SrY2S3 (space group P-3m1), P3m1 order with 17% unlike pairs / MACE-MPA-0 (machine-learned potential) (remark: doubtful: a label or description may not fit the structure that was computed) / total energy with respect to the P-3m1 configuration with 33% unlike-atom pairs 9.665 meV/atom
Zr8NiPtGa2 (space group P422) / r2SCAN / incompressibility 122 GPa
Y4IrNi3 (space group I4/mmm) / SevenNet-l3i5 (machine-learned potential) / isotropic shear modulus μ (Hill approximation) 23.47 GPa / E_VRH 64.76 GPa / elastic constant C11 122.1 GPa / elastic constant C12 79.13 GPa / elastic constant C13 67.45 GPa / elastic constant C33 134.3 GPa
Sc4IrCu3 (space group I4/mmm), I4/mmm chemical order, 42% hetero-pairs / PBEsol / volume per atom 16 Å3/atom
V2Sn2S7Se (space group P3m1), P = 1 GPa / r2SCAN+rVV10 / net magnetization 0.2 μB/atom
Mg3Hg2Zn3S8 (space group P3m1) / PBEsol / E_form -0.9 eV per atom
CuAlSSe (space group Cc), P1 order with 67% unlike pairs / AM05 (remark: doubtful: it includes the strain energy of another functional's geometry) / energy difference ΔE with respect to the I212121 ordered configuration -4.317 meV/atom
CrPd3As2 (space group Ibam) / r2SCAN / lattice constant a 5.635 Å / unit cell dimension b 12.51 Å / c 5.361 Å / density 9.158 g cm⁻³ / avg. NN distance rNN 2.472 Å
MnP-type nickel monosilicide (space group Pnma), +5.4% [001]/[100] shear strain / WC / density of states within about 0.2 eV of the Fermi energy 0.278 states/eV per atom
Ta3WTi2C6 (space group P-3m1), +1% uniaxial strain along [11-20] / r2SCAN / volume per atom 11 Å3/atom
methyl cyanide (C2H3N) (space group P2_1/c), P = 3 GPa / DD-r2SCANH / calculated Eg 9.9 eV
PuTe (space group Pm-3m) / vdW-DF-cx+SOC / net magnetization 2.8 μB/atom
GeSn8C (space group R3m) / PET-OMAD-S (machine-learned potential) / elastic constant C44 14.96 GPa / Hill-averaged Poisson ratio 0.340 / Vickers hardness predicted by an empirical model 2.533 GPa / longitudinal sound speed in the polycrystalline material 3.445 km/s / aggregate shear-wave velocity VS 1.695 km/s / elastic-constant Debye temperature TD 183.6 K
Sc2MnCuPb4 (space group Amm2) / SevenNet-l3i5 (machine-learned potential) / E_form -0.1 eV per atom
Mg2Y2MnS6 (space group C2/m), lattice parameters set to Mg2Sc2MnS6 values / HSE06 / calculated Eg 2.0 eV
NbNi3 (space group R-3m) / PBEsol / volume per atom 12 Å3/atom [lab value: NbNi3 (Pmmn): volume 12.44 Å³/atom (diffraction)]